First-principles data

Mn2FeNiGe2 in Amm2 by SevenNet-0 (machine-learned potential) -> volume 12.5 Å³ per atom
ordered Cs1.5Rb0.5CdPb in Pm by hybrid DFT (HSE06) -> volume 47.9 Å³ per atom
Ca3Y3P3Te2S in Cm by DFT (PBEsol) -> volume 25.1 Å³ per atom
Na3LiPtO4 in Cm by DFT (PBEsol) -> volume 12.7 Å³ per atom
RbNbAsO5Cl in P4/nmm by MACE-MPA-0 (machine-learned potential) -> volume 20.4 Å³ per atom
ordered CuCoCl3I0.5Br0.5 in P1 by MACE-MPA-0 (machine-learned potential) -> volume 30.7 Å³ per atom
Ca2Ag6Zn in P-3m1 by DFT (PBEsol) -> volume 19.9 Å³ per atom
InSb3Se6 in P21/m by DFT (PBEsol) -> volume 26.8 Å³ per atom
Sr2Ca2SnPb3Te8 in C2/m by PET-OMAD-S (machine-learned potential) -> volume 33.7 Å³ per atom
ordered Sr1.5Ca0.5PtCuAl4 in Cm by PET-OMat-S (machine-learned potential) -> volume 21.5 Å³ per atom
IrSn4 in P4/nbm by LAK -> volume 24.4 Å³ per atom [measured: IrSn4 (I41/acd): volume 22.66 Å³/atom (diffraction)]
VW3B8 in P6/mmm by DFT (PBEsol) -> volume 8.4 Å³ per atom
Cd4ZnSe5 in R3m by DFT (r2SCAN) -> volume 27.6 Å³ per atom
GeSi5 in R32 by DFT (r2SCAN) -> volume 20.5 Å³ per atom
Rh6NiPt in Cmmm by r²SCAN+rVV10 -> volume 13.5 Å³ per atom
ScPt2Zn in P63/mmc by PET-OMAD-S (machine-learned potential) -> volume 16.7 Å³ per atom
Lu3Sc3Al2N in Fmm2 by DFT (PBEsol) -> volume 20.2 Å³ per atom
InGa2B2N5 in P1 by DFT (PBEsol) (remark: doubtful: it relaxed to a cell whose proportions differ from the given one's by over 8%) -> volume 9.4 Å³ per atom
ZnTe in R-3m by HSE06+D3 -> volume 28.3 Å³ per atom [measured: ZnTe (F-43m): volume 28.08 Å³/atom (diffraction)]
La7Bi3N2 in Cmmm by DFT (PBEsol) -> volume 26.8 Å³ per atom
IrBiSb in P21/c by DFT (PBEsol) -> volume 23.3 Å³ per atom
UCuBi2 in P4/nmm by DFT (PBEsol) (remark: not the ground state) -> volume 23.3 Å³ per atom
Ag2GaAlTe4 in Fmm2 by PET-OMAD-S (machine-learned potential) -> volume 30.1 Å³ per atom
PdNiAuIn2 in P3m1 by DFT (PBEsol) -> volume 17.9 Å³ per atom
Y6GaTe5 in C2/m by PET-OMat-S (machine-learned potential) -> volume 29.1 Å³ per atom
Ca2MgAsBi in Cmc21 by hybrid DFT (HSE06) -> volume 28.8 Å³ per atom
Pt3O4 in Pm-3n by SevenNet-l3i5 (machine-learned potential) -> volume 13.0 Å³ per atom
LaYAg2 in P4/mmm by PET-OMat-S (machine-learned potential) -> volume 26.1 Å³ per atom
ordered Hf0.75Zr0.25O2 in I-42m by DFT (PBEsol) -> volume 10.9 Å³ per atom
BaNiPdP4 in I-4m2 by DFT (r2SCAN) -> volume 18.7 Å³ per atom
C in Fd-3m by PET-OMAD-S (machine-learned potential) -> volume 5.6 Å³ per atom [measured: volume 5.67 Å³/atom (303 K, diffraction)]
Ga3Al2B3P8 in P222 by DFT (r2SCAN) -> volume 16.8 Å³ per atom